Calculated properties

LDA gives Ag10SbPS8 [Cm, #8] a calculated bandgap energy of 0.56 eV.
PBE predicts that the (1 0 0) surface plane of neodymium rhodium silicide NdRh2Si2 [I4/mmm, #139] (8.0 Å thin film) has a calculated bandgap energy of 0.00 eV.
PBEsol predicts that a (111) film of CaF2 (about 9 Å thick, with Br for the outermost F) has a calculated bandgap energy of 4.33 eV.
In the lab, bulk ZnAs (Pbca) shows a band gap of 0.9 eV (diffuse reflectance). vdW-DF2 gives the (010) surface of ZnAs [Pbca] (7.3 Å film) a calculated bandgap energy of 1.12 eV.
When SnSSe (alloy, P-3m1) is measured, the band gap is 1.59 eV (nanostructure, diffuse reflectance). HSE06@PBE gives SnSSe [C2/m, #12] a calculated bandgap energy of 1.39 eV.
In experiments on Mn3Ge (phase not stated), the band gap is 0 eV (a metal, no gap). PBE gives cubic Heusler Mn3Ge [Fm-3m] (remark: doubtful) a calculated bandgap energy of 0.00 eV.
RPBE gives ordered AlAs0.875P0.125 [P3m1, #156] a calculated bandgap energy of 1.79 eV.
HSEsol gives ordered Hg0.5Cd0.5Se (11-20) [P3m1, #156] (8.8 Å thin film) a calculated bandgap energy of 1.77 eV.
Experiment gives SnS (orthorhombic monolayer, Pnma) an optical gap of 1.4 eV (monolayer, UV-visible absorption). HSE06@PBE gives a 2D sheet of alpha-stannous sulfide [Pnma, #62] (3-layer slab) a calculated bandgap energy of 1.55 eV.
HSE06 predicts that tapiolite ferrous tantalate (1 0 0) (9.6 Å thin film) has a calculated bandgap energy of 1.93 eV.
PBEsol gives BaSrTiNbO6 [F-43m, #216] a calculated bandgap energy of 0.00 eV.
PBEsol gives the (001) surface of Ti2CrN3 [Immm] (8.8 Å film) a calculated bandgap energy of 0.00 eV.